Task: estimate the PET-OMat-S (machine-learned potential) result for Ni6PtPd (space group #123).
Answer: stiffness matrix element C44 113.2 GPa, Poisson's ratio (Voigt–Reuss–Hill average) 0.312, polycrystalline longitudinal elastic wave velocity v_l 5.241 km s⁻¹, shear sound speed (polycrystalline) 2.739 km s⁻¹ and elastic Debye temperature θ_D 397.8 K

Task: estimate the r2SCAN+rVV10 result for Ga3InSe3S (space group #156) (under 4 GPa).
Answer: calculated bandgap 1.1 eV

Experiment gives unstrained Bi2Te3 (R-3m) a smallest direct gap of 0.18 eV.
Q: What does HSE06@PBE give for dibismuth tritelluride (space group #166) ((0001) in-plane biaxial strain of +2.4%)?
A: The calculated smallest direct gap is 0.399 eV.

Task: estimate the RPBE result for Ge3Si (space group #186).
Answer: calculated bandgap 0.0 eV

Q: What does PBE give for lead zirconate titanate 50/50 (space group #123) (remark: without LO-TO splitting)?
A: The highest phonon wavenumber at q = 0 (without LO–TO splitting) is 708 1/cm.

Q: What does LDA give for Hf2SrBaO6 (space group #38) ((001) in-plane biaxial strain of +2%)?
A: The mean in-plane normal stress in the tension-positive convention is 6.697 GPa.

Task: estimate the r2SCAN result for half-Heusler NiVAs.
Answer: volume per atom 15 Å³/atom

Q: What does PBEsol give for Ba2ScNbO6 (space group P4/mmm)?
A: The calculated smallest direct gap is 0.676 eV.

Task: estimate the MACE-MPA-0+D3(BJ) (machine-learned potential) result for ScIn3O6 (space group #146) ((0001) in-plane biaxial strain of -0.75%).
Answer: elastic strain energy 1.371 meV atom⁻¹ and mean in-plane normal stress in the tension-positive convention -2.299 GPa

Q: What does LDA (VWN) give for ZrSeTe (space group #160) (in the MoSeTe lattice)?
A: The density of states N(E) averaged over approximately E_F ± 0.2 eV is 0.854 states/eV per atom and the average v_F is 3.210 10⁵ m/s.

In the lab, CuBr (F-43m) shows a longitudinal speed of sound of 3.33 km/s (single crystal, low temperature, resonant Brillouin scattering) and a Debye temperature of 207 K (300 K).
Task: estimate the GFN1-xTB (tight binding) result for copper monobromide (space group #225).
Answer: Poisson's ratio (Voigt–Reuss–Hill average) 0.351, polycrystalline longitudinal elastic wave velocity v_l 4.054 km s⁻¹, shear sound speed (polycrystalline) 1.940 km s⁻¹ and elastic Debye temperature θ_D 239.6 K

Task: estimate the PBE+D3(BJ) result for Al6P5As (space group #115) (under 2 GPa).
Answer: volume per atom 20 Å³/atom

Q: What does PBEsol give for TiNb6N7 (space group R-3m)?
A: The calculated bandgap is 0.0 eV.

Q: What does MACE-MPA-0 (machine-learned potential) give for Zn2InAl3O8 (space group R-3m)?
A: The heat of formation is -2.4 eV/atom.

Task: estimate the PBEsol result for Nb2Ta2AsP3 (space group #8) ((010) in-plane biaxial strain of -2.4%) (remark: doubtful).
Answer: density of states N(E) averaged over approximately E_F ± 0.2 eV 0.118 states/eV per atom

Task: estimate the r2SCAN+rVV10 result for Mo3WO12 (space group #6) (remark: doubtful: it includes the strain energy of another functional's geometry).
Answer: heat of formation -2.1 eV/atom

Task: estimate the rigid-ion Morse (force field) result for Ba2SrZr3O9 (space group P4/mmm) (remark: without LO-TO splitting).
Answer: highest phonon wavenumber at q = 0 (without LO–TO splitting) 880 1/cm

Q: What does LDA give for PbZnS2 (space group #99) (under 1 GPa)?
A: The average v_F is 4.984 10⁵ m/s.

Q: What does PBEsol give for Ga2Ir2Y3Sb2 (space group #12) (+0.5% [001] uniaxial strain)?
A: The distance from gallium to the furthest atom in its first coordination sphere is 2.513 angstrom and the average transverse strain is -0.214 %.

Q: What does SevenNet-0+D3(BJ) (machine-learned potential) give for AlBiO3 (space group #140)?
A: The volume per atom is 11 Å³/atom.

Task: estimate the r2SCAN result for CuCdCeO4 (space group #107) (+1% [110] uniaxial strain).
Answer: volume per atom 13 Å³/atom

Task: estimate the WC result for PtIrGeSi (space group Pmn21).
Answer: density of states N(E) averaged over approximately E_F ± 0.2 eV 0.151 states/eV per atom

Q: What does PBE give for BiLi6NaO6 (space group #166)?
A: The mass density is 4.056 g/cm3, the average nearest-neighbor distance ⟨d_NN⟩ is 2.033 angstrom, the a-axis length is 8.457 angstrom, the cell parameter along the c axis is 7.328 angstrom and the Na-site bond length averaged over the 24 nearest neighbours is 3.055 angstrom.

In experiments on Ru (P63/mmc), the C33 is 624.2 GPa (hcp), the C44 is 180.6 GPa (hcp, single crystal, 298 K, adiabatic), the Poisson's ratio is 0.251 (hcp), the longitudinal speed of sound is 6530 m/s (hcp, 293 K), the transverse speed of sound is 3740 m/s (hcp) and the Debye temperature is 555 K (compiled low-temperature limit).
Task: estimate the PBEsol result for hexagonal close-packed elemental ruthenium.
Answer: stiffness matrix element C33 714.2 GPa, stiffness matrix element C44 207.9 GPa, Poisson's ratio (Voigt–Reuss–Hill average) 0.238, polycrystalline longitudinal elastic wave velocity v_l 7.116 km s⁻¹, shear sound speed (polycrystalline) 4.172 km s⁻¹ and elastic Debye temperature θ_D 581.2 K